bond-order (force field) run on zinc telluride, +1.5% biaxial strain parallel to (001) finished: average volume per atom = 27.7 Å³/atom [observed: unstrained ZnTe (F-43m): volume 28.22 Å³/atom (diffraction)]
rigid-ion Morse (force field) run on Mg3Zn5O8 (Pm), Pm order with 46% unlike pairs finished: average volume per atom = 11.8 Å³/atom
DFT (LDA) run on δ-TiH2 (Fm-3m) finished: average volume per atom = 6.8 Å³/atom [observed: volume 7.42 Å³/atom (diffraction)]
DFT (PBE) run on GaInP₂ (P3m1, No. 156) finished: average volume per atom = 23.7 Å³/atom
BLYP run on AgLaO₂ (P6₃/mmc, No. 194) finished: average volume per atom = 20.5 Å³/atom
r²SCAN+D3(BJ) run on γ-Si3N4 (Fd-3m), -0.75% biaxial strain in the (001) plane finished: average volume per atom = 8.1 Å³/atom [observed: unstrained Si3N4 (P63/m): volume 10.39 Å³/atom (150 K, diffraction)]
rigid-ion Morse (force field) run on SnTiBa₂O₆ (P4/mmm, No. 123), 10 GPa finished: average volume per atom = 12.7 Å³/atom
DFT (PBE) run on Cu₃Pd₃CoMn (P-4m2, No. 115) finished: average volume per atom = 13.6 Å³/atom
DFT (PBEsol) run on Sr2AlTaO6 (P4/mmm), +1% biaxial strain in the (001) plane finished: average volume per atom = 12.2 Å³/atom
DFT (r2SCAN) run on ZnCdTe₂ (Cm, No. 8), +3% biaxial strain parallel to (001) finished: average volume per atom = 32.7 Å³/atom
DFT (PBEsol) run on Mn6IrPd (P-6m2) finished: average volume per atom = 11.3 Å³/atom
PET-OMat-S (machine-learned potential) run on Cd₄CuAs₃ (P-6m2, No. 187), 0.5 GPa finished: average volume per atom = 22.7 Å³/atom
DFT (PBEsol) run on Si3GeSn2 (I-4m2), at 3 GPa finished: average volume per atom = 24.0 Å³/atom
DFT (PBEsol) run on Ge2SiC (Pmm2), at 12 GPa finished: average volume per atom = 15.2 Å³/atom
SevenNet-l3i5 (machine-learned potential) run on Al2PAs (R3m), -3% biaxial strain in the (0001) plane finished: average volume per atom = 21.1 Å³/atom
DFT (LDA) run on Sn₂Sb₂Te₅ (R3m, No. 160), +2% biaxial strain parallel to (0001) finished: average volume per atom = 32.3 Å³/atom
DFT (PBE) run on NiRu (P4/mmm, No. 123) finished: average volume per atom = 12.4 Å³/atom
MACE-MPA-0 (machine-learned potential) run on YInGaN3 (C2/m) finished: average volume per atom = 12.7 Å³/atom
PET-OMAD-S (machine-learned potential) run on WNbCN (P-6m2) finished: average volume per atom = 12.1 Å³/atom
DFT (PBE) run on α-titanium (P6₃/mmc, No. 194) finished: average volume per atom = 17.4 Å³/atom [observed: volume 17.66 Å³/atom (diffraction)]
CHGNet 0.3.0 (machine-learned potential) run on ScFeLa₂O₆ (P4/mmm, No. 123) finished: average volume per atom = 13.0 Å³/atom
DFT (PBE) run on MoNbO₄ (I-4m2, No. 119) finished: average volume per atom = 13.1 Å³/atom
DFT (PBEsol) run on double perovskite TiCa₂SiO₆, +1.5% biaxial strain parallel to (001) finished: average volume per atom = 10.3 Å³/atom [observed: unstrained TiCa2SiO6 (Fm-3m): volume 10.17 Å³/atom (diffraction)]
DFT (PBE) run on ZrHfN₂ (P3m1, No. 156) finished: average volume per atom = 11.9 Å³/atom
PET-OMAD-S (machine-learned potential) run on SnZrSe₄ (Cmmm, No. 65), 4.5 GPa finished: average volume per atom = 24.8 Å³/atom
DFT (r2SCAN) run on potassium aluminate (Fd-3m, No. 227) finished: average volume per atom = 15.9 Å³/atom [observed: KAlO2 (Pbca): volume 14.35 Å³/atom (diffraction)]
MACE-MPA-0 (machine-learned potential) run on HgSn2 (Fm-3m) finished: average volume per atom = 29.8 Å³/atom
DFT (PBE) run on Bi₃Zr₂Sr₂Cl₃ (Amm2, No. 38) finished: average volume per atom = 33.3 Å³/atom
DFT (PBEsol) run on SnO (Fm-3m) finished: average volume per atom = 15.9 Å³/atom [observed: SnO (P4/nmm): volume 18.13 Å³/atom (296 K, diffraction)]
SevenNet-0+D3(BJ) (machine-learned potential) run on arsenic trioxide (Pccn, No. 56) (remark: doubtful: it relaxed to a cell whose proportions differ from the given one's by over 8%) finished: average volume per atom = 14.9 Å³/atom [observed: As2O3 (P21/c): volume 15.41 Å³/atom (diffraction)]
SevenNet-l3i5 (machine-learned potential) run on Zn₂CdMgO₄ (P3m1, No. 156), +0.75% biaxial strain parallel to (11-20) finished: average volume per atom = 13.5 Å³/atom
SevenNet-0 (machine-learned potential) run on lead selenide (P6₃/mmc, No. 194) finished: average volume per atom = 37.3 Å³/atom [observed: PbSe (Fm-3m): volume 28.71 Å³/atom (diffraction)]